According to optPBE-vdW, SrAl2Ga2S7 (space group P-1, triclinic) (remark: doubtful) has a hole mass (harmonic mean over directions) of 1.114 m_e.

At the r²SCAN+D3(BJ) level, alpha-V2O5 (space group Pmmn) (remark: without LO-TO splitting) shows a highest zone-center phonon of 1047 cm-1. Measurements on it find a highest zone-centre phonon of 992 cm⁻¹ (Raman spectroscopy).

According to DFT (r2SCAN), orthorhombic osmium diboride (space group Pmmn, orthorhombic) has a density of states within about 0.2 eV of the Fermi level of 0.183 states/eV per atom, a Drude plasma energy (mean over directions) of 4.664 eV and a resistivity times mean free path, ρλ (mean over directions) of 15.52 10⁻¹⁶ Ω m².

According to DFT-PBEsol, Mo8NbW (space group P-1, triclinic) (lattice fixed to that of Mo8CrW) (remark: without LO-TO splitting) has a highest zone-center phonon of 294 cm-1.

According to hybrid DFT (HSE06), BaRu2SiP (space group I4mm, tetragonal) has a calculated band gap of 0.00 eV.

At the DFT (r2SCAN) level, CuNiSn4 (space group P4/mmm, tetragonal) shows a formation energy of -0.01 eV/atom.

At the DFT-PBEsol level, Ba2LaRuO6 (space group P-1, triclinic) (under 16 GPa pressure) (remark: not the ground state) shows a magnetic moment of 0.30 μB/atom.

According to hybrid DFT (HSE06), CoNi2IrAl4 (space group Pmmm, orthorhombic) has a bulk modulus of 195 GPa.

According to OFR2, Sc4Ag4AlIn3 (space group Imm2, orthorhombic) (remark: doubtful: it includes the strain energy of another functional's geometry) has a formation energy of -0.37 eV/atom.

At the DFT-PBEsol level, CuPt-type Ga2AsSb shows an elastic constant C33 of 120.7 GPa, an elastic constant C44 of 31.29 GPa, a Poisson's ratio (Hill average) of 0.252, a Vickers hardness (empirical estimate) of 5.244 GPa, a longitudinal speed of sound in a polycrystal of 4.386 km/s and a transverse speed of sound in a polycrystal of 2.527 km/s.

According to DFT (r2SCAN), TiTa2Nb3 (space group P4/mmm) (-1.5% uniaxial strain along [110]) has a mean transverse strain of 0.626 %.

At the MS1 level, SrPbS2 (space group P4/mmm, tetragonal) shows an electron effective mass of 0.18 m_e.